Simulation summary

1. beta-NaFeO₂: GGA-PBE spin moment of Fe 3.23 μB; vs experiment: ordered moment 4.2 μB (β, for Fe, 290 K)
2. Re₂P in Pnma, No. 62: vdW-DF3-opt2 elastic constant C33 513 GPa, elastic constant C44 213 GPa, elastic constant C66 179 GPa
3. wurtzite CdSe in P63mc: B3LYP isotropic shear modulus 16.6 GPa, isotropic Young's modulus 44.3 GPa, isotropic Poisson's ratio 0.333, elastic constant C11 67.8 GPa, elastic constant C12 35.6 GPa, elastic constant C13 28.9 GPa; vs experiment: shear modulus 15.3 GPa, Young's modulus 42 GPa, Poisson's ratio 0.37, C11 74.1 GPa, C12 45.16 GPa (hexagonal, single crystal, 298 K), C13 39.3 GPa (hexagonal, point group 6mm, single crystal)
4. Ni2NbAl in Fm-3m: revTPSS lattice constant a 5.931 Å; vs experiment: a = 5.969 Å (experimental value quoted from Waki et al.)
5. CaTi2O4-type MgCr₂O₄: optB88-vdW volume 9.4 Å³/atom; vs experiment: MgCr2O4 (Fd-3m): volume 10.33 Å³/atom (diffraction)
6. CsCl-type YAu: r2SCAN meta-GGA cohesive energy 4.68 eV per atom
7. α-CsCl in Pm3̄m, No. 221, based on the r²SCAN-rVV10 crystal structure: evGW0 theoretical least direct gap 8.74 eV; vs experiment: band gap 8.3 eV
8. cubic CsPbCl₃: r2SCAN meta-GGA volume 36.6 Å³/atom; vs experiment: volume 35.22 Å³/atom (diffraction)
9. Cu2Sb in P4/nmm: PET-OMat (a learned potential that was trained on PBE), at its own relaxed structure and not DFT's volume 16.5 Å³/atom; vs experiment: volume 16.28 Å³/atom (diffraction)
10. B2 TmZn: SCAN volume 20.9 Å³/atom; vs experiment: volume 21.70 Å³/atom (diffraction)
11. Ni in Fm-3m: r²SCAN+rVV10 cohesive energy 4.91 eV per atom; vs experiment: cohesive energy 4.46 eV per atom (sublimation energy)
12. Mg₄Nb₂O₉ in P3̄c1, No. 165: r²SCAN+D3 electronic permittivity 3.80
13. NaH₃Se₂O₆ in P2₁/c, No. 14: SCAN lattice constant a 5.777 Å, lattice constant b 4.785 Å, lattice constant c 11.556 Å, cell angle β 118.42 degrees
14. cubic perovskite BaIrO₃: revPBE spin moment of Ir 0.00 μB
15. Tl₂Cu₂SnS₄ in Ibam, No. 72: r²SCAN+D4 theoretical least direct gap 0.84 eV
16. CsGdHgSe3 in Cmcm: DFT-LDA formation energy -1.28 eV/atom